First-principles data

We ran DFT (LDA) on a sheet of 3R-MoS2 (3 layers) (remark: doubtful) and found that its electron affinity is 4.5 eV. In experiments on MoS2 (P63/mmc), the electron affinity is 4 eV.
We ran DFT (r2SCAN) on neutral hafnium on the barium site (HfBa) (site 2 of 2) in Ba3HfPb2O9 (space group P4/mmm) (30-atom cell, from the pure elements) and found that its formation energy is 4.9 eV.
When TeMoO6 (space group P4/mmm) is calculated with DFT (r2SCAN) (remark: doubtful: it includes the strain energy of another functional's geometry), the formation energy is -1.5 eV/atom.
When a (001)-oriented FeB surface (space group Pnma) (7.9 Å film) is calculated with DFT (PBEsol), the work function is 4.8 eV. Experiment gives FeB (Pnma) a work function of 3.6 eV.
We ran Stillinger-Weber (force field) on Zn3STe2 (space group I-4m2) and found that its volume is 25 Å³/atom.
When neutral bismuth on the antimony site (BiSb) in a sheet of Bi4Sb2Te9 (30-atom cell) is calculated with DFT (r2SCAN), the height between the outermost atoms is 7.570 Å, the mean outward shift of the defect site's first shell of neighbours is 0.053 Å and the largest shift of a host atom is 0.095 Å.
We ran DFT (PBEsol) on TaMoN2 (space group P-3m1) and found that its density of states within about 0.2 eV of the Fermi level is 0.397 states/eV per atom and its mean Fermi velocity is 6.083 10⁵ m/s.
We ran PBE+D3(BJ) on a sheet of Ga2SeS (space group P3m1) (1 layer) (remark: doubtful) and found that its electron affinity is 3.9 eV.
When a (110) film of ScAlN2 (about 8 Å thick ({100} on the underlying cubic axes), with Y for the outermost Sc) is calculated with RPBE, the ionization potential is 1.7 eV.
When neutral phosphorus on the nitrogen site (PN) in Mg3NP (space group Pnma) (40-atom cell, from the pure elements) is calculated with PET-OMat-S (machine-learned potential), the formation energy is 2.6 eV.
We ran DFT (r2SCAN) on thallium at the mercury position (TlHg) (site 4 of 4) in CdHg4Se4Te (space group Imm2) (1 in 12) (remark: doubtful: it includes the strain energy of another functional's geometry) and found that its substitution energy is 0.3 eV.
We ran DFT (r2SCAN) on a neutral sulfur-site vacancy (VS) (site 1 of 2) in Pb5S3Se2 (space group C2/m) (30-atom cell, from the pure elements) and found that its formation energy is 2.4 eV.
When ScVMnCo (space group P4mm) is calculated with MACE-MPA-0 (machine-learned potential), the formation energy is -0.2 eV/atom.
When a neutral sulfur-site vacancy (VS) (next to 1 Cd and 3 Hg) in Cd5HgS2Se4 (space group P3m1) (36-atom cell) is calculated with optB88-vdW, the calculated widest gap near the Fermi level is 0.812 eV and the calculated gap between filled and empty levels is 0.812 eV.
We ran DFT (LDA) on gallium at the silicon position (GaSi) (site 2 of 5) in SnSi5 (space group P3m1) (5% Ga) and found that its calculated gap between filled and empty levels is 0.000 eV.
We ran PBE+D3(BJ) on a sheet of Cu3Bi2 (space group P-3m1) (2 layers) and found that its work function is 4.1 eV.
We ran DFT (PBEsol) on the (001) surface of HfGeO4 (space group I41/a) (10.4 Å film) and found that its surface energy is 1.1 J/m2.
We ran DFT (PBEsol) on a sheet of Pb4TeSe3 (remark: doubtful) and found that its electron affinity is 3.5 eV.
When a (11-20)-oriented CdHgTe2 surface (space group P3m1) (11.5 Å film) is calculated with DFT (r2SCAN), the surface energy is 0.2 J/m2.
We ran PBEsol0 on a (110)-oriented PbSnO3 surface (space group Cmcm) (12.4 Å film) and found that its electron affinity is 3.0 eV.
When a (001) film of Cr (about 10 Å thick, with Fe for the outermost Cr) is calculated with DFT (PBEsol) (remark: doubtful), the work function is 4.5 eV.
We ran SCAN on Li2TaO2 (space group P-3m1) and found that its density of states within about 0.4 eV of the Fermi level is 0.155 states/eV per atom.
We ran DFT (PBE) on AlGa4P4Sb (space group Cm) and found that its mean distance from Ga to its 4 nearest neighbours is 2.456 Å and its mean distance from Al to its 4 nearest neighbours is 2.403 Å.
When a (110)-oriented Nb5CN4 surface (space group I4/m) (19.7 Å film) is calculated with DFT (PBE) (remark: doubtful: it includes the strain energy of another functional's geometry), the surface energy is 1.5 J/m2.
We ran DFT (PBE) on bcc Fe and found that its density of states within about 0.2 eV of the Fermi level is 0.961 states/eV per atom, its mean Fermi velocity is 3.975 10⁵ m/s, its spin polarisation near the Fermi level is 47.77 % and its largest spin moment on one atom is 2.194 μB. Experimentally, it has an ordered moment of 2.2 μB (bcc, for Fe, 0 K, neutron diffraction).
When Ga4AlAs2PSb2 (space group Cm) is calculated with DFT (r2SCAN) (remark: doubtful: it includes the strain energy of another functional's geometry), the formation energy is -0.4 eV/atom.
When the (11-20) surface of YLuO3 (space group P3m1) (3.6 Å film) is calculated with MACE-MPA-0 (machine-learned potential), the surface energy is 1.3 J/m2.
We ran DFT (PBE) on a (010)-oriented Al2B2N3P surface (space group Cm) (5.4 Å film) and found that its ionization potential is 4.9 eV.
We ran revTPSS on Zn2NCl (space group R3m) (remark: doubtful: the gap is so narrow that the bands may be crossed or inverted) and found that its calculated band gap is 0.0 eV. In the lab, Zn2NCl (Pna21) shows a band gap of 3.21 eV.
When a neutral copper interstitial (Cu_i) in Pb2ScNbO6 (space group Amm2) (30-atom cell, from the pure elements) is calculated with r2SCAN+rVV10, the formation energy is 3.1 eV.
We ran PBE+D3(BJ) on a sheet of delta-GaSe (3 layers) and found that its cleavage energy is 0.3 J/m2.
When a (100)-oriented InGa4P5 surface (space group Imm2) (7.9 Å film) is calculated with DFT (PBE), the mean distance to the nearest neighbour is 2.378 Å, the distance between the film's outermost nuclei is 6.491 Å and the shortest distance between two atoms is 2.343 Å.